DFT results

[rSCAN] Y4PO4Cl (P2/m): computed direct band gap = 1.879 eV
[DFT-HSE06] Ge2Si (P3m1): computed direct band gap = 0.678 eV
[PBE0] Pb3SnTi2O9 (Cm), -0.5% uniaxial strain along [010] (remark: doubtful: the cell may not be fully relaxed): computed direct band gap = 4.664 eV
[LAK] Ge3SiO8 (C2/m), +2% uniaxial strain along [001], other dimensions held: computed direct band gap = 3.157 eV
[rSCAN] CdZnTe2 (P3m1), -2.4% biaxial strain in the (0001) plane, other dimensions held: computed direct band gap = 1.187 eV
[HSE06@PBE] NaLiMg2F6 (Amm2), -2% biaxial strain in the (100) plane: computed direct band gap = 9.693 eV
[DFT-PBE] Pb4ICl7 (Pm): computed direct band gap = 3.152 eV
[PBE+D3] LiHS (Ama2): computed direct band gap = 3.357 eV
[HSEsol] Cu2GaAlO4 (P-3m1), +2% biaxial strain in the (0001) plane: computed direct band gap = 3.939 eV
[HSE06@PBE] kyawthuite (BiSbO4), +2% biaxial strain in the (001) plane (remark: doubtful: the k-points may have missed a band edge, or a crossing of bands): computed direct band gap = 4.197 eV
[SCAN] Cu3AgI4 (P-43m): computed direct band gap = 1.417 eV
[DFT-PBE] PbAl2TiO6 (I-42m), at 20 GPa: computed direct band gap = 1.226 eV
[PBEsol+D3(BJ)] InGa2P3 (P3m1), +1% biaxial strain in the (0001) plane: computed direct band gap = 0.999 eV
[HSE06@PBE] 2H-AgInO2 (P63/mmc), -3% biaxial strain in the (0001) plane, other dimensions held: computed direct band gap = 2.466 eV [lab value: unstrained AgInO2 (3-layer polytype, R-3m): smallest direct gap 3.0 eV (powder, diffuse reflectance)]
[DFT-PBEsol] cubic GeTe (Fm-3m) (remark: doubtful: the gap is so narrow that the bands may be crossed or inverted): computed direct band gap = 0.096 eV
[HSE06@PBE] Be3B2O6 (P42/mnm), -3% uniaxial strain along [100], other dimensions held: computed direct band gap = 10.02 eV
[HSE06@PBE] SnGe2Si3N8 (C2): computed direct band gap = 3.921 eV
[HSE06@PBE] M'-YTaO4, +2% biaxial strain in the (010) plane: computed direct band gap = 6.250 eV [lab value: unstrained YTaO4 (C2/c): optical gap 5.0 eV (single crystal, absorption edge from Tauc plots of polarized transmittance)]
[DFT (LDA)] MgSnO2 (P4mm), at 6 GPa: computed direct band gap = 1.624 eV
[HSE06@PBE] CdZn3S4 (P3m1): computed direct band gap = 2.518 eV [lab value: Cd0.25Zn0.75S (alloy, P63mc): band gap 3.2 eV (film, optical absorption)]
[HSE06@PBE] YAlN2 (C2/m): computed direct band gap = 3.093 eV
[GW (G₀W₀@PBE)] 2H-GaAs: computed direct band gap = 0.976 eV [lab value: GaAs (F-43m): band gap 1.43 eV (bulk)]
[GW (G₀W₀@PBE)] GaAl2As3 (I-4m2), -1% biaxial strain in the (001) plane: computed direct band gap = 2.025 eV
[HSE06@PBE] CSi2O6 (C2): computed direct band gap = 8.634 eV